{"compound": "YOI (yttrium oxyiodide)", "space_group": "P4/nmm, #129", "system": "2D form, 1 monolayer", "method": "rSCAN", "computed Eg^dir [eV]": 4.481}
{"compound": "(10-10)-oriented InGaO3 II surface", "system": "slab thickness = 8.6 Å", "method": "PBEsol", "computed Eg^dir [eV]": 1.323, "observed": "bulk InGaO3 (β-Ga2O3 type, C2/m): band gap = 3.3 eV (approximate)"}
{"compound": "In2SeS", "space_group": "P3m1", "system": "sheet, 2 layers", "method": "HSE06@PBE", "computed Eg^dir [eV]": 1.888}
{"compound": "(11-20)-oriented AlB2P3 surface", "space_group": "P3m1, #156", "system": "slab thickness = 3.4 Å", "method": "HSEsol", "computed Eg^dir [eV]": 2.307}
{"compound": "(010)-oriented SnGe2N4 surface", "space_group": "P21/m, #11", "system": "slab thickness = 8.0 Å", "method": "HSE06@PBE", "computed Eg^dir [eV]": 1.262}
{"compound": "(11-20)-oriented Mg2AsCl surface", "space_group": "R3m, #160", "system": "slab thickness = 8.7 Å", "method": "PBEsol", "computed Eg^dir [eV]": 0.908}
{"compound": "(100)-oriented CdZn2S2Se surface", "space_group": "Imm2, #44", "system": "slab thickness = 5.9 Å", "method": "AM05", "computed Eg^dir [eV]": 2.226}
{"compound": "(10-10)-oriented Sc2InGaO6 surface", "space_group": "P-3m1, #164", "system": "slab thickness = 8.7 Å", "method": "HSE06", "computed Eg^dir [eV]": 3.579}
{"compound": "InGaAl2N4", "space_group": "I-4", "method": "PBE0@PBE", "computed Eg^dir [eV]": 3.927}
{"compound": "Li4NH (lithium nitride hydride)", "space_group": "I41/a, #88", "system": "(001)-oriented surface, slab thickness = 4.9 Å", "method": "LDA", "computed Eg^dir [eV]": 1.154}
{"compound": "HfZrSeS5", "space_group": "Pm, #6", "system": "2D form, 1 monolayer", "method": "HSE06@PBE", "computed Eg^dir [eV]": 1.865}
{"compound": "LaLuO3 (lanthanum lutetium oxide)", "system": "thin film exposing the (11-20) face, thickness ≈ 8 Å, indices referred to the ordered cell, Y substituted for the outermost La", "method": "HSE06@PBE", "computed Eg^dir [eV]": 4.431}
{"compound": "(11-20)-oriented CdZnS2 surface", "space_group": "R3m, #160", "system": "slab thickness = 4.0 Å", "method": "HSE03", "computed Eg^dir [eV]": 3.208}
{"compound": "rutile SnO2", "space_group": "P42/mnm", "system": "(110) surface, 10.2 Å film", "method": "HSE06@PBE", "computed Eg^dir [eV]": 2.118, "observed": "bulk SnO2 (P42/mnm): band gap = 3.6 eV (300 K, optical)"}
{"compound": "ScAlO3 (scandium aluminate)", "space_group": "C2/m, #12", "system": "(100)-oriented surface, slab thickness = 12.5 Å", "method": "HSE06", "computed Eg^dir [eV]": 6.261}
{"compound": "rutile hafnium oxide", "method": "r²SCAN", "computed Eg^dir [eV]": 4.531, "observed": "HfO2 (phase not stated): smallest direct gap = 5.9 eV"}
{"compound": "GeP (germanium phosphide)", "space_group": "C2/m, #12", "method": "PBE+D3(BJ)", "computed Eg^dir [eV]": 0.352, "observed": "band gap = 0.9 eV"}
{"compound": "beta-silicon nitride", "method": "HSE06@PBE", "computed Eg^dir [eV]": 6.032, "observed": "Si3N4 (Fd-3m): band gap = 4.85 eV (powder, soft X-ray emission and absorption)"}
{"compound": "(100)-oriented β-GaAlO3 surface", "space_group": "C2/m, #12", "system": "slab thickness = 5.9 Å", "method": "HSE06@PBE", "computed Eg^dir [eV]": 4.704, "observed": "GaAlO3 (alloy, R-3c): band gap = 6.45 eV (film, XPS energy-loss onset)"}
{"compound": "(010)-oriented Ba2LaTaO6 surface", "space_group": "C2/m, #12", "system": "slab thickness = 6.1 Å", "method": "PBE", "computed Eg^dir [eV]": 2.196}
{"compound": "InAlSbAs", "space_group": "P3m1, #156", "method": "PBEsol0", "computed Eg^dir [eV]": 1.048}
{"compound": "(11-20)-oriented 2H delafossite copper indium oxide surface", "system": "slab thickness = 8.4 Å", "method": "LDA", "computed Eg^dir [eV]": 0.219}
{"compound": "ZnGeBr6", "space_group": "R3, #146", "system": "2D form, 3-layer", "method": "LDA", "computed Eg^dir [eV]": 1.262}
{"compound": "Bi2O2S (bismuth oxysulfide)", "space_group": "I4/mmm, #139", "system": "(101)-oriented surface, slab thickness = 10.9 Å", "method": "PBE+D3(BJ)", "computed Eg^dir [eV]": 1.704}